Calculated properties

Q: What does TASK give for trigonal CHo₂N₂O₂ (space group #164) (under an applied pressure of 5 GPa)?
A: The computed bandgap is 1.57 eV.

Task: estimate the r2SCAN meta-GGA result for rhombohedral Ba₂O₈SrV₂ (space group #166).
Answer: V/N 15.4 A^3/atom

Task: estimate the DFT (PBEsol) result for orthorhombic CaMnPd (space group #74) (remark: not the ground state).
Answer: near-Fermi-level density of states (DOS, window half-width ≈ 0.2 eV) 0.730 states/eV per atom, degree of spin polarisation around E_F -44.16 %, VRH shear modulus G 38.48 GPa, Young's modulus (Voigt–Reuss–Hill average) 99.42 GPa, maximum site-projected spin moment 3.567 μ_B and Voigt-Reuss-Hill Poisson ratio ν_VRH 0.292

Task: estimate the PET-OMat-S+D3(BJ) (machine-learned potential) result for HfTi3O8 (space group Cm) (+1% biaxial strain in the (100) plane).
Answer: E(ε) − E(0) 2.022 meV atom⁻¹ and average in-plane stress (tensile positive) 2.635 GPa

Task: estimate the DFT (PBEsol) result for hexagonal LuNaTe₂ (space group #194).
Answer: elastic constant C13 18.16 GPa, elastic constant C33 56.89 GPa, elastic constant C44 9.04 GPa, Voigt-Reuss-Hill Poisson ratio ν_VRH 0.298, longitudinal sound velocity v_l (polycrystalline) 2.949 km s⁻¹ and polycrystalline shear wave velocity 1.581 km s⁻¹

Task: estimate the PET-MAD-S 1.6 (machine-learned potential) result for InPbGaF6 (space group P312).
Answer: lowest zone-center optical phonon frequency (negative if imaginary) -76.46 1/cm

Q: What does HSE06 hybrid DFT give for hexagonal CaO₃Pt (space group #182)?
A: The cell parameter a is 5.395 Å, the c lattice constant is 5.460 Å, the density is 6.832 g/cm³ and the ⟨d_NN⟩ is 2.092 Å.

Task: estimate the PBEsol+D3 result for BaBi (space group P63/mmc) (remark: doubtful: it includes the strain energy of another functional's geometry).
Answer: enthalpy of formation -0.86 eV atom⁻¹

Task: estimate the HSE06+D3 result for C6H6I2N2O (space group P-1).
Answer: computed bandgap 3.09 eV

Task: estimate the DFT-LDA result for tetragonal CIn₂S (space group #122).
Answer: directionally averaged hole effective mass (harmonic mean) 0.187 m_0

Q: What does MS1 give for NaCl3 (space group R-3m) (-0.5% uniaxial strain along [1-100]) (remark: doubtful: the cells may differ in a second way, such as a distortion that only some of them made, so their differences needn't come from the stated change)?
A: The CBM effective mass is 0.77 m_0.

Q: What does AM05 give for Hf2Cu2GeSiAs2 (space group P-4m2)?
A: The enthalpy of formation is -0.60 eV atom⁻¹.

Q: What does HSE06 hybrid DFT give for monoclinic Au₂Se₂Sr (space group #15) (remark: doubtful: it includes the strain energy of another functional's geometry)?
A: The enthalpy of formation is -0.82 eV atom⁻¹.

Q: What does r2SCAN meta-GGA give for Rh7Al (space group Fm-3m) (-0.75% biaxial strain in the (001) plane)?
A: The density is 11.41 g/cm³, the ⟨d_NN⟩ is 2.665 Å, the minimum first-shell distance around Rh is 2.665 Å, the longest Rh–neighbour distance in the first coordination sphere is 2.685 Å and the relative change in the (001) interplanar spacing is 0.740 %.

Task: estimate the DFT (PBEsol) result for monoclinic Ni₈PSb₂ (space group #12) (with the lattice vectors of Ni₈As₂P).
Answer: near-Fermi-level density of states (DOS, window half-width ≈ 0.4 eV) 0.534 states/eV per atom

Task: estimate the WC result for Ti5Mg2 (space group C2/m) (+2.25% uniaxial strain along [010]).
Answer: near-Fermi-level density of states (DOS, window half-width ≈ 0.2 eV) 1.355 states/eV per atom

Task: estimate the HSE06 hybrid DFT result for TlSeO2F (space group P21/m) (on the lattice of KSeO2F).
Answer: computed minimum direct energy gap 3.606 eV

Task: estimate the rVV10 result for trigonal ordered ZrS₀.₂Se₁.₈ (space group #156).
Answer: lowest zone-center optical phonon frequency (negative if imaginary) 14.50 1/cm

Q: What does rev-vdW-DF2 give for orthorhombic OPb (space group #62)?
A: The V/N is 19.1 A^3/atom.
Experimentally, OPb (P4/nmm) has a volume of 19.63 Å³/atom (78 K, diffraction).

Task: estimate the SOGGA11 result for orthorhombic O₄Pb₃ (space group #55).
Answer: CBM effective mass 0.57 m_0

Task: estimate the DFT (PBEsol) result for HgMg3Se3Te (space group P3m1).
Answer: computed minimum direct energy gap 0.500 eV

Q: What does r2SCAN meta-GGA give for orthorhombic SSeU (space group #62)?
A: The net spin moment is 0.67 μ_B/atom.
Measurements on it find a saturation moment per atom of 0.5 μB (magnetisation).

Task: estimate the r2SCAN meta-GGA result for trigonal ordered Zn₂SnSe₀.₅Te₂.₅ (space group #156).
Answer: near-Fermi-level density of states (DOS, window half-width ≈ 0.4 eV) 0.203 states/eV per atom

Task: estimate the r2SCAN meta-GGA result for Ni2CrTaO6 (space group R3) (remark: doubtful).
Answer: CBM effective mass 3.04 m_0

Q: What does DFT (PBEsol) give for tetragonal PdSi₂Zr₂ (space group #127)?
A: The enthalpy of formation is -1.00 eV atom⁻¹.

Task: estimate the HSE06+D3 result for monoclinic S (space group #15) (remark: doubtful).
Answer: CBM effective mass 0.53 m_0

Task: estimate the r2SCAN+rVV10 result for rhombohedral AsGa₃N₂ (space group #155).
Answer: VRH shear modulus G 17.06 GPa, Young's modulus (Voigt–Reuss–Hill average) 44.97 GPa, elastic constant C11 187.5 GPa, elastic constant C12 69.76 GPa and elastic constant C13 10.71 GPa

Task: estimate the vdW-DF-cx result for cubic MgN₄Sn₃ (space group #221).
Answer: enthalpy of formation -0.13 eV atom⁻¹

Q: What does r2SCAN+D3(BJ) give for C6N6S3 (space group P21/m)?
A: The computed bandgap is 1.33 eV.

Q: What does HSEsol give for tetragonal Cr₂Ta₅V (space group #139) (+4.5% equibiaxial strain in (110))?
A: The computed bandgap is 0.00 eV.

Q: What does DFT-LDA give for Sr4CoAg3 (space group R-3m) (remark: not the ground state)?
A: The net spin moment is 0.01 μ_B/atom.

Task: estimate the r2SCAN meta-GGA result for Ag2ScGaS4 (space group I-42m).
Answer: CBM effective mass 1.06 m_0